First-principles data

Calculations on stannite-type Cu2ZnSnS4 with mBEEF yield a calculated largest gap near E_F of 0.388 eV and a calculated electronic gap between occupied and empty levels of 0.388 eV.
Calculations on a (0001) slab of PdAu2Zn2 (space group R-3m) (thickness t = 9.5 Å) with r2SCAN+SOC (remark: doubtful) yield a work function φ of 4.6 eV.
With r2SCAN+rVV10, we obtain for a (110) slab of Sc5MnCu4 (space group P4/mmm) (thickness t = 6.7 Å) (remark: doubtful) a net magnetization of 0.4 μ_B/atom.
Calculations on a (11-20) slab of SrNiH6 (space group R-3m) (thickness t = 7.0 Å) with HSEsol+SOC yield an ionization potential (IP) of 6.0 eV.
Calculations on Cu2Ni4Pd (space group Cm) with GGA-PBEsol yield a calculated electronic band gap of 0.0 eV.
With OFR2, we obtain for MgPt2Ga (space group Fmmm) a volume of 15 Å^3/atom.
With DFT-LDA, we obtain for NaCl-type PuBi (remark: not the ground state) a net magnetization of 2.5 μ_B/atom.
Calculations on a neutral Nb monovacancy (V_Nb) (site 1 of 2) in ordered TiTa0.25Nb0.75C2 (space group C2/m) (supercell size: 48 atoms, reference: pure elements) with optB88-vdW (remark: doubtful: it includes the strain energy of another functional's geometry) yield an E_form of 5.7 eV.
With BEEF-vdW, we obtain for a (110) slab of Pt8Pd (space group I4/mmm) (thickness t = 11.7 Å) a D(E) averaged from about 0.2 eV below to about 0.2 eV above E_F of 1.898 states/eV per atom.
Calculations on CaPdAlSi2 (space group I-4m2) with HSE yield a D(E) averaged from about 0.2 eV below to about 0.2 eV above E_F of 0.179 states/eV per atom.
Calculations on Zr4O4Te3S (space group I4mm) with HSE06+D3 yield a volume of 19 Å^3/atom.
Calculations on NbC2 (space group P63/mmc) with MS-B86bl yield a volume of 9 Å^3/atom.
With HISS+SOC, we obtain for a (100)-oriented film of BaCaZn (slab thickness of about 14 Å, indexed in the ordered cell, Ca atoms nearest the surface replaced with Sr) a calculated electronic band gap of 0.0 eV.
With HISS, we obtain for HfPt4Se9Te (space group P3m1) a D(E) averaged from about 0.4 eV below to about 0.4 eV above E_F of 0.062 states/eV per atom.
With HSE, we obtain for the (100) surface of Mn2FeNi (space group I-4m2) (7.0 Å film) a D(E) averaged from about 0.2 eV below to about 0.2 eV above E_F of 0.289 states/eV per atom, a spin polarisation near the Fermi level of -28.49 % and a largest on-site spin moment of 4.144 μB.
With HSE, we obtain for Pt substituting for Cr in KCrO2 (space group C2/m) (1 in 8) a calculated largest gap near E_F of 2.606 eV, a calculated electronic gap between occupied and empty levels of 2.606 eV and a largest on-site spin moment of 2.886 μB.
With r²SCAN, we obtain for CdTiN2 (space group Pna2_1) a volume of 14 Å^3/atom.
With r²SCAN, we obtain for Cd-site In (In_Cd) (site 1 of 3) in ordered Cd0.375Zn0.625Se0.5Te0.5 (space group Cm) (site fraction 1/9) an a-axis length of 7.409 Å, a unit-cell edge length b of 4.277 Å, a lattice parameter c of 28.45 Å, a ⟨d_NN⟩ (dopant site, 4-fold coordination) of 2.769 Å and a volume change per atom of 0.546 %.
Calculations on LuPb2 (space group I4/mmm) with r²SCAN yield an a-axis length of 3.898 Å, a lattice parameter c of 11.04 Å, a theoretical density of 11.66 g/cm3, an average nearest-neighbor distance of 3.283 Å and a minimum interatomic distance of 3.283 Å. In the lab, it shows a = 3.706, c = 13.12 Å (diffraction).
Calculations on a (001) film of Mn4Al3 (about 10 Å thick ({100} on the underlying cubic axes), with In for the outermost Al) with DFT-LDA (remark: doubtful) yield a work function φ of 4.6 eV.
With GGA-PBEsol, we obtain for Zr-site Pd (Pd_Zr) in Zr3O (space group R-3c) (site fraction 1/24) a D(E) averaged from about 0.4 eV below to about 0.4 eV above E_F of 0.679 states/eV per atom.
With v2-sregTM, we obtain for L21 CeCu2In (remark: doubtful) a largest on-site spin moment of 0.659 μB. In experiments on it, the ordered moment is 0.1 μB (for Ce).
Calculations on Zr3Pd4Sb4 (space group P1) with HSE yield a D(E) averaged from about 0.4 eV below to about 0.4 eV above E_F of 0.207 states/eV per atom.
Calculations on AgAlSiSe4 (space group I-4) with HSE yield an elastic stiffness c44 of 28.23 GPa, a ν_VRH of 0.262, a longitudinal wave velocity of the polycrystalline aggregate of 3.659 km/s, a speed of sound (shear waves, polycrystal) of 2.078 km/s and a Θ_D (elastic) of 235.7 K.
With MS-PBEl, we obtain for AuInBi (space group P3m1) a D(E) averaged from about 0.4 eV below to about 0.4 eV above E_F of 0.388 states/eV per atom.
Calculations on ScIn4N5 (space group Cm) with optB88-vdW (remark: doubtful) yield a reciprocal of the direction-averaged inverse hole effective mass of 0.334 m0.
With GGA-PBEsol, we obtain for Ge substituting for In in Pt3In (space group C2/m) (1 in 8) a substitution energy E_sub of 0.7 eV.
With r²SCAN, we obtain for a (010) slab of ScNb2B4 (space group Immm) (thickness t = 6.7 Å) an average nearest-neighbor distance of 2.041 Å, a film thickness (nucleus to nucleus) of 5.380 Å and a minimum interatomic distance of 1.791 Å.
With r²SCAN, we obtain for a (010) slab of In2AlF6 (space group C2/m) (thickness t = 3.6 Å) (remark: doubtful) a work function φ of 5.6 eV.
With r²SCAN, we obtain for a neutral Pt monovacancy (V_Pt) in Zr2PtPd5 (space group Pbam) (supercell of 32 atoms) an average displacement of first-nearest-neighbor atoms away from the defect site of -0.034 Å and a largest atomic shift in the host crystal of 0.069 Å.
With GGA-PBEsol, we obtain for a (110) slab of K2OsBr6 (space group C2/m) (thickness t = 11.7 Å) a D(E) averaged from about 0.2 eV below to about 0.2 eV above E_F of 0.595 states/eV per atom, a spin polarisation near the Fermi level of -99.45 % and a largest on-site spin moment of 1.268 μB.
With HSE12, we obtain for WMnPd14 (space group P4/mmm) a D(E) averaged from about 0.4 eV below to about 0.4 eV above E_F of 0.518 states/eV per atom, a spin polarisation near the Fermi level of -13.15 % and a largest on-site spin moment of 4.514 μB.